First-principles data

Q: What does PET-MAD-S 1.6 (machine-learned potential) give for B1 SiC (+3% (001) biaxial strain)?
A: The average volume per atom is 9 Å3/atom.
When unstrained SiC (27-layer polytype, R3m) is measured, the volume is 10.34 Å³/atom (diffraction).

Task: estimate the GGA-PBE result for orthorhombic perovskite NbKO3 (+2% [100] uniaxial strain).
Answer: average volume per atom 13 Å3/atom
In experiments on unstrained NbKO3 (Amm2), the volume is 12.94 Å³/atom (diffraction).

Q: What does GGA-PBE give for monoclinic ZnNiNbY (#6)?
A: The a-axis lattice constant is 3.341 Å, the unit-cell parameter b is 4.242 Å, the lattice constant c is 5.285 Å, the density ρ is 6.964 g cm⁻³, the average nearest-neighbor distance is 2.606 Å and the conventional-cell β is 103.1 deg.

Q: What does GGA-PBEsol give for cubic InMo4Se8 (#216) (uniaxial [110] strain of +3%, laterally clamped) (remark: doubtful: the cells may differ in a second way, such as a distortion that only some of them made, so their differences needn't come from the stated change)?
A: The net magnetic moment μ is 0.1 μB/atom.

Task: estimate the GGA-PBEsol result for AlIn (R-3m) (remark: doubtful).
Answer: total-energy difference E − E_P4/mmm 16.77 meV/atom

Task: estimate the GLLB-SC result for monoclinic Sn2ZrS6 (#12) (-0.75% (001) biaxial strain).
Answer: harmonic average of the effective mass of holes over crystal directions 1.315 m₀

Task: estimate the HSE result for an atomically thin sheet of VPBr (biaxially strained in plane by +1%) (remark: doubtful: a missing or small moment may come from starting with too little spin, or none).
Answer: net magnetic moment μ 0.0 μB/atom

Q: What does r²SCAN+rVV10 give for ε-InSe (#187) (-3% (0001) biaxial strain)?
A: The calculated electronic band gap is 1.3 eV.
When unstrained InSe (P-6m2) is measured, the band gap is 1.31 eV (4 K, near-band-edge photoluminescence peak).

Task: estimate the GGA-PBEsol result for Al3NP2 (C222) (-2% uniaxial strain along [100]).
Answer: longest P–neighbour distance in the first coordination sphere 2.356 Å and average transverse strain 0.693 %

Task: estimate the PET-OMat-S (machine-learned potential) result for orthorhombic PdSi.
Answer: average volume per atom 15 Å3/atom
When PdSi (Pnma) is measured, the volume is 14.65 Å³/atom (diffraction).

Task: estimate the PET-MAD-S 1.6 (machine-learned potential) result for Ti2SiGe (C2/m) (-1% biaxial strain in the (001) plane) (remark: without LO-TO splitting).
Answer: highest-frequency Γ mode without LO–TO splitting 355 cm-1

Q: What does GGA-PBE give for wurtzite GaAs (+1% (10-10) biaxial strain)?
A: The average volume per atom is 24 Å3/atom.
Measurements on unstrained GaAs (F-43m) find a volume of 22.59 Å³/atom (diffraction).

Task: estimate the GGA-PBE result for orthorhombic Sn3CaBa2O9 (#38) (remark: doubtful).
Answer: calculated Eg^dir 1.044 eV

Q: What does GGA-PBEsol give for rhombohedral NiPdGe4 (#166)?
A: The E_f is -0.2 eV/atom.

Task: estimate the PBE0@PBE result for Cd2Ga2O5 (P-3m1).
Answer: calculated Eg^dir 2.788 eV

Q: What does MEAM (force field) give for MnFe2Ni9 (Cmmm)?
A: The shear modulus (VRH average) is 84.26 GPa and the Young's modulus (Voigt–Reuss–Hill average) is 219.1 GPa.